compound, symmetry, system, method, remark, theoretical band gap [eV], experiment
CoSi2, "I4/mmm, tetragonal", -, DFT (LDA), -, 0.00, -
Ba2YCu3O8, P4/mmm, -0.75% biaxial strain in the (100) plane, DFT (r2SCAN), -, 0.00, -
half-Heusler ZrNiSn, "F-43m, cubic", under biaxial strain of +2% in the (001) plane, GW (G0W0@PBE), -, 0.87, "unstrained ZrNiSn (half-Heusler, F-43m): band gap = 0.66 eV (single crystal, ARPES)"
La4P2S3, "P-6m2, hexagonal", -, HSE06+D3(BJ), "doubtful: the step to a band edge, which was taken from another method's bands, may not hold here", 0.00, -
GaAl3N4, "Cm, monoclinic", under biaxial strain of -1% in the (001) plane, HSE06@PBE, -, 4.96, "Al0.75Ga0.25N (alloy, wurtzite, P63mc): band gap = 5.25 eV (film, 300 K, deep-UV photoluminescence)"
TiSi, "Cmmm, orthorhombic", -3.6% uniaxial deformation along [001], DFT (PBEsol), -, 0.00, "unstrained TiSi (Pnma): band gap = 0 eV (metallic, no gap)"
GaAlSb2, "R3m, rhombohedral", -1.5% uniaxial deformation along [11-20], PBE0@PBE, -, 1.56, -
InAlB2N4, Pm, +1% biaxial strain in the (010) plane, HSE06@PBE, -, 1.92, -
clinopyroxene MgGeO3, "C2/c, monoclinic", -, LDA+U, -, 2.51, "MgGeO3 (Pbca): optical gap = 5.68 eV (polycrystal, 295 K, diffuse reflectance)"
BaSrTi2O6, "Imm2, orthorhombic", -, hybrid DFT (HSE06), -, 3.47, "Ba0.5Sr0.5TiO3 (alloy, Pm-3m): optical gap = 3.2 eV (film, spin-coated at 8000 rpm on Si, annealed at 850 C, Tauc plot from reflectance)"
Sc4AlN5, "R-3m, rhombohedral", -1.2% uniaxial deformation along [0001], WC, -, 0.00, -
CdTaVO6, "P-1, triclinic", -, PBEsol0, -, 4.44, -
SnGe3S2Se2, "Pm, monoclinic", under biaxial strain of +1.6% in the (001) plane, PBE0@PBE, -, 2.11, -
CdPbSeTe, "P3m1, trigonal", fixed CdHgSeTe cell, DFT (r2SCAN), doubtful: so small a gap may close between the k-points, 0.06, -
CdZnO2, P3m1, -, hybrid DFT (HSE06), -, 1.47, -
Na3Cl2I, "P-3m1, trigonal", under biaxial strain of +2.4% in the (0001) plane, HSE06@PBE, -, 3.98, -